Simulation summary

Q: What does HSE give for Bi3Cu9Cd3SnS13 in R3?
A: The net moment is 0.00 μB per atom.

Q: What does DD-RSH-CAM with spin-orbit coupling give for Ba₇Cd₂Hf₄O₂₁Zn₄ in I4̄m2, no. 119?
A: The theoretical excess of the least direct gap over the band gap by DD-RSH-CAM is 0.09 eV.

Task: estimate the r²SCAN result for LiCaPO4 in P31c.
Answer: electronic permittivity 2.67, lowest optical vibration at Γ 41 cm⁻¹, highest vibration at Γ, with the longitudinal shift 1143 cm⁻¹ and mean frequency of the polar vibrations 59 cm⁻¹

Task: estimate the r2SCAN+rVV10 result for Ge₂K₂O₃ in R3̄m, no. 166.
Answer: shear modulus 33 GPa and Young's modulus 79 GPa

Q: What does Meep, on r2SCAN give for Ti3Ta4W12Ru4Os4Sn3 in Amm2?
A: The wire grid's extinction ratio at 248 nm is 36.7 dB and the wire grid's transmittance at 248 nm is 46 %.

Task: estimate the phonons at Γ and the response to a field (r2SCAN) result for ordered Hg₀.₅Zn₀.₅Se in Pna2₁, no. 33 (temperature: 600, bands: hse06, carriers: electrons, doping: 19).
Answer: static permittivity, as AMSET was given it 15.1 and polar phonon's effective energy 17 meV

Task: estimate the GGA-PBEsol result for NRhSc₂ in P4mm, no. 99.
Answer: volume 13.8 Å³ per atom

Task: estimate the r2SCAN+rVV10 result for Bi₇ITe₁₀ in P3m1, no. 156.
Answer: net moment 0.00 μB per atom

Task: estimate the r²SCAN result for Ga₂Ge₂Ir₂RuZn in Pnn2, no. 34.
Answer: volume 15.0 Å³ per atom

Q: What does r2SCAN+U give for O₆Pt₂Ti in P3̄1m, no. 162?
A: The shear modulus is 114 GPa and the Young's modulus is 294 GPa.

Task: estimate the r²SCAN result for the (110) face of Hf₂N (dihafnium nitride) in P4₂/mnm, no. 136.
Answer: surface energy 2.39 J/m²

Q: What does r²SCAN give for Li₁₂Mg₃Si₄ in I4̄3d, no. 220?
A: The volume is 16.0 Å³ per atom.
As measured, it has a volume of 16.06 Å³/atom (diffraction).